Calculated properties

Crystal & Space group & Case & Method & Remark & Result & observed \\
\hline
HfZr$_2$TiSe$_8$ & R3m & - & DFT (r2SCAN) & - & density of states within about 0.4 eV of the Fermi level 0.343 states/eV per atom & - \\
Co2AgPd & P-6m2 & +0.8% uniaxial strain along [1-100] & DFT-PBE & - & density of states within about 0.4 eV of the Fermi level 1.123 states/eV per atom; spin polarisation near the Fermi level -73.34 %; largest spin moment on one atom 1.941 μB; energy relative to the unstrained cell 0.493 meV/atom; uniaxial stress, positive in tension 1.418 GPa & - \\
W$_2$MoReS$_8$ & Pmm2 & +1.5% (010) biaxial strain & DFT (r2SCAN) & - & density of states within about 0.4 eV of the Fermi level 0.232 states/eV per atom & - \\
SbNb$_2$AsO$_{10}$ & Pm & +2.4% (001) biaxial strain & BLYP & doubtful & density of states within about 0.4 eV of the Fermi level 0.106 states/eV per atom & - \\
ZrTa$_3$Nb$_4$N$_8$ & P3m1 & -0.5% (0001) biaxial strain & DFT (r2SCAN) & - & density of states within about 0.4 eV of the Fermi level 0.215 states/eV per atom; energy relative to the unstrained cell 1.374 meV/atom; mean in-plane stress, positive in tension -3.829 GPa & - \\
simple cubic elemental antimony & - & starting from the Pm-3m structure & rev-vdW-DF2 & doubtful & density of states within about 0.4 eV of the Fermi level 0.507 states/eV per atom & - \\
ReAl$_6$ & Cmcm & uniaxial strain ∥ [100]: +2.4%, transverse dimensions constant & TPSS & - & density of states within about 0.4 eV of the Fermi level 0.244 states/eV per atom & - \\
CrMo$_2$N$_3$ & P$\bar{3}$m1 & in the WMo$_2$N$_3$ lattice & DFT (r2SCAN) & doubtful & density of states within about 0.4 eV of the Fermi level 0.668 states/eV per atom & - \\
Ta3Co8Al & R3m & - & DFT-PBE & - & density of states within about 0.4 eV of the Fermi level 1.318 states/eV per atom; spin polarisation near the Fermi level -22.15 %; largest spin moment on one atom 0.493 μB & - \\
Co$_3$Pd & Imm2 & FM spin arrangement & DFT-PBEsol & - & density of states within about 0.4 eV of the Fermi level 0.958 states/eV per atom; spin polarisation near the Fermi level -66.81 %; largest spin moment on one atom 1.796 μB & - \\
MnB$_2$ (manganese diboride) & P6/mmm & +2.25% (0001) biaxial strain & DFT (r2SCAN) & - & density of states within about 0.4 eV of the Fermi level 0.130 states/eV per atom; largest spin moment on one atom 2.891 μB & unstrained MnB2 (P6/mmm): ordered moment 2.6 μB (for Mn, by neutron diffraction) \\
NbV$_3$O$_8$ & C2/m & - & WC & doubtful: the average over energy may be far from the value at the Fermi level itself, and can even change the other way & density of states within about 0.4 eV of the Fermi level 0.514 states/eV per atom; spin polarisation near the Fermi level 85.17 % & - \\
Ti$_3$V$_3$Al$_2$C$_4$ & P$\bar{3}$m1 & - & DFT (r2SCAN) & - & density of states within about 0.4 eV of the Fermi level 0.379 states/eV per atom & - \\
L10 CoPt & - & AFM, alternating (110) planes & DFT-PBEsol & - & density of states within about 0.4 eV of the Fermi level 2.088 states/eV per atom; largest spin moment on one atom 1.437 μB & CoPt (P4/mmm): ordered moment 1.7 μB (for Co, on a powder) \\
In6PAs3Sb2 & P3m1 & +2.4% biaxial strain in the (0001) plane & DFT-PBEsol & - & density of states within about 0.4 eV of the Fermi level 0.518 states/eV per atom & - \\
Ti$_3$W$_2$VN$_6$ & Amm2 & 4 GPa & DFT (LDA) & - & density of states within about 0.4 eV of the Fermi level 0.404 states/eV per atom & - \\